Simulation summary

## hexagonal AuCdSn₂ [No. 187], -2.4% strain applied along the [112̄0] axis
DFT-PBE results
c lattice constant: 11.57 Å
mass density: 8.813 g/cm3
average nearest-neighbor distance: 2.894 Å
minimum first-shell distance around Sn: 2.869 Å
first-shell Sn bond distance (max.): 3.124 Å
average lateral strain: 1.052 %

## trigonal SnSSe [No. 164]
rev-vdW-DF2 results
remark: doubtful
c lattice constant: 11.98 Å
observed: c = 6.047 Å (CdI2 type (C6))

## hexagonal ZnSe, ε_biax = -1.2% in the (101̄0) plane
DFT-PBE results
c lattice constant: 6.572 Å
mass density: 5.147 g/cm3
average nearest-neighbor distance: 2.471 Å
minimum first-shell distance around Se: 2.471 Å
first-shell Se bond distance (max.): 2.481 Å
ε_zz (z normal to the (101̄0) plane): 0.975 %
observed: unstrained ZnSe (P63mc): a = 4.003, c = 6.54 Å (single crystal); unstrained ZnSe (wurtzite, P63mc): density 5.26 g/cm³ (300 K)

## WRuN [P4/nmm], +2.4% uniaxial strain along [100]
DFT (r2SCAN) results
c lattice constant: 8.620 Å
mass density: 14.25 g/cm3
average nearest-neighbor distance: 2.305 Å
minimum first-shell distance around N: 2.127 Å
first-shell N bond distance (max.): 2.217 Å
average lateral strain: -0.718 %

## wurtzite GaSb, ε_biax = -1% in the (101̄0) plane
DFT-PBEsol results
c lattice constant: 7.026 Å
mass density: 5.651 g/cm3
average nearest-neighbor distance: 2.630 Å
minimum first-shell distance around Sb: 2.630 Å
first-shell Sb bond distance (max.): 2.638 Å
ε_zz (z normal to the (101̄0) plane): 0.676 %
observed: unstrained GaSb (F-43m): density 5.6137 g/cm³ (single crystal, 298 K)

## tetragonal CoPtSi₂ [No. 123]
DFT-PBEsol results
remark: doubtful
c lattice constant: 6.184 Å

## Mg4SiGe [P4/mmm], -3% uniaxial strain along [100]
DFT-PBE results
c lattice constant: 6.415 Å
mass density: 2.571 g/cm3
average nearest-neighbor distance: 2.724 Å
minimum first-shell distance around Ge: 2.730 Å
first-shell Ge bond distance (max.): 2.780 Å
average lateral strain: 0.596 %

## HfTa3NbC5 [I4mm], -1.5% biaxial strain in the (100) plane
DFT-PBEsol results
c lattice constant: 22.01 Å
mass density: 13.25 g/cm3
average nearest-neighbor distance: 2.190 Å
minimum first-shell distance around Ta: 2.170 Å
first-shell Ta bond distance (max.): 2.232 Å
ε_zz (z normal to the (100) plane): 0.942 %

## rhombohedral BaNi₂P₂O₈ [No. 148], ε_biax = +1.5% in the (101̄0) plane
DFT-PBEsol results
c lattice constant: 23.59 Å
mass density: 4.742 g/cm3
average nearest-neighbor distance: 1.724 Å
minimum first-shell distance around O: 1.528 Å
first-shell O bond distance (max.): 1.569 Å
ε_zz (z normal to the (101̄0) plane): -0.892 %
observed: unstrained BaNi2P2O8 (R-3): a = 4.8, c = 23.273 Å (diffraction)

## tetragonal Zn₂CdPbO₄ [No. 99]
rev-vdW-DF2 results
remark: doubtful
c lattice constant: 7.616 Å

## tetragonal GaAlP₂ [No. 115], ε_biax = -1.6% in the (100) plane
DFT-PBEsol results
c lattice constant: 5.363 Å
mass density: 3.318 g/cm3
average nearest-neighbor distance: 2.337 Å
minimum first-shell distance around Ga: 2.336 Å
first-shell Ga bond distance (max.): 2.352 Å
ε_zz (z normal to the (100) plane): 1.036 %

## WTi3C4 [R-3m], -0.8% biaxial strain in the (10-10) plane
DFT-PBEsol results
c lattice constant: 29.68 Å
mass density: 7.902 g/cm3
average nearest-neighbor distance: 2.137 Å
minimum first-shell distance around W: 2.147 Å
first-shell W bond distance (max.): 2.155 Å
ε_zz (z normal to the (101̄0) plane): 0.458 %